{"compound": "Pt₆Sr₂SiAs", "space_group": "R-3m, rhombohedral", "method": "r2SCAN meta-GGA", "average volume per atom [Å3/atom]": 20}
{"compound": "SnPt₂Mg₃", "space_group": "Pmc2₁, orthorhombic", "method": "r2SCAN meta-GGA", "average volume per atom [Å3/atom]": 18}
{"compound": "SnY₆Te₃S₂", "space_group": "C2/m, monoclinic", "method": "r2SCAN+rVV10", "average volume per atom [Å3/atom]": 26}
{"compound": "AgCuSr", "space_group": "I-4m2, tetragonal", "method": "r2SCAN meta-GGA", "average volume per atom [Å3/atom]": 25}
{"compound": "Pt₂MnLa", "space_group": "R-3m, rhombohedral", "method": "r2SCAN meta-GGA", "average volume per atom [Å3/atom]": 21}
{"compound": "PbN₂H₆F₂", "space_group": "C2/m, monoclinic", "method": "r2SCAN+rVV10", "average volume per atom [Å3/atom]": 11}
{"compound": "Sc₆SbAs₂P₃", "space_group": "C2/m, monoclinic", "method": "r2SCAN meta-GGA", "average volume per atom [Å3/atom]": 20}
{"compound": "CsAgVBr6", "space_group": "C2", "method": "r2SCAN+U+rVV10", "average volume per atom [Å3/atom]": 36}
{"compound": "UIn₂TlBr₈", "space_group": "P2/m, monoclinic", "method": "r2SCAN+rVV10", "average volume per atom [Å3/atom]": 36}
{"compound": "Sr2CaPbBr8", "space_group": "P2/m", "method": "r2SCAN+rVV10", "average volume per atom [Å3/atom]": 36}
{"compound": "C₁₂H₁₄MoO₃Si", "space_group": "P-1, triclinic", "method": "r2SCAN+rVV10", "average volume per atom [Å3/atom]": 10}
{"compound": "VAg₃KTe₄", "space_group": "R3m, rhombohedral", "method": "r2SCAN+rVV10", "average volume per atom [Å3/atom]": 31}
{"compound": "CoMn2(PO4)3", "space_group": "P-1", "method": "r2SCAN+U", "average volume per atom [Å3/atom]": 12}
{"compound": "AuBaLiSe₂", "space_group": "Cmme, orthorhombic", "method": "r2SCAN+rVV10", "average volume per atom [Å3/atom]": 25}
{"compound": "ThCaB₈", "space_group": "Cmmm, orthorhombic", "method": "r2SCAN meta-GGA", "average volume per atom [Å3/atom]": 11}
{"compound": "TiTaCuAu", "space_group": "P4mm", "method": "r2SCAN meta-GGA", "average volume per atom [Å3/atom]": 16}
{"compound": "BiFe₂La₅", "space_group": "Fmmm, orthorhombic", "method": "r2SCAN meta-GGA", "average volume per atom [Å3/atom]": 30}
{"compound": "Ga₃Au₄AgLa₂", "space_group": "P-4m2, tetragonal", "method": "r2SCAN meta-GGA", "average volume per atom [Å3/atom]": 21}
{"compound": "Pt₃Eu₂Si₅", "space_group": "Ibam, orthorhombic", "method": "r2SCAN meta-GGA", "average volume per atom [Å3/atom]": 18, "measured": "volume 17.51 Å³/atom (293 K, diffraction)"}
{"compound": "EuHfGe2O7", "space_group": "C2", "method": "r2SCAN meta-GGA", "average volume per atom [Å3/atom]": 14}
{"compound": "Ag3Zn3In", "space_group": "P63/m", "method": "r2SCAN meta-GGA", "average volume per atom [Å3/atom]": 17}
{"compound": "Zn₄Mg₃Ca₂", "space_group": "Cmce, orthorhombic", "method": "r2SCAN meta-GGA", "average volume per atom [Å3/atom]": 22}
{"compound": "TlAgMnCl5", "space_group": "P-1", "method": "r2SCAN+U+rVV10", "average volume per atom [Å3/atom]": 24}
{"compound": "Np₃CdCs₂S₈", "space_group": "Cm, monoclinic", "method": "r2SCAN+rVV10", "average volume per atom [Å3/atom]": 33}
{"compound": "IrTi₂Si₂", "space_group": "P4/mbm, tetragonal", "method": "r2SCAN meta-GGA", "average volume per atom [Å3/atom]": 15}
{"compound": "WTiZn₂O₆", "space_group": "R3, rhombohedral", "method": "r2SCAN+U", "average volume per atom [Å3/atom]": 11}
{"compound": "Li2FeF5", "space_group": "Cmcm", "method": "r2SCAN+U", "average volume per atom [Å3/atom]": 12}
{"compound": "Cu₆TeSe₂", "space_group": "C2/c, monoclinic", "method": "r2SCAN meta-GGA", "average volume per atom [Å3/atom]": 18}
{"compound": "lukechangite-(Ce) (Na₃Ce₂C₄O₁₂F)", "method": "r2SCAN+U", "average volume per atom [Å3/atom]": 11, "measured": "volume 11.51 Å³/atom (diffraction)"}
{"compound": "Zr₄CSb₂P", "space_group": "P-3m1, trigonal", "method": "r2SCAN meta-GGA", "average volume per atom [Å3/atom]": 20}
{"compound": "BaIrCuZn", "space_group": "R3m", "method": "r2SCAN meta-GGA", "average volume per atom [Å3/atom]": 23}
{"compound": "MgPdAu6", "space_group": "P-6m2", "method": "r2SCAN meta-GGA", "average volume per atom [Å3/atom]": 17}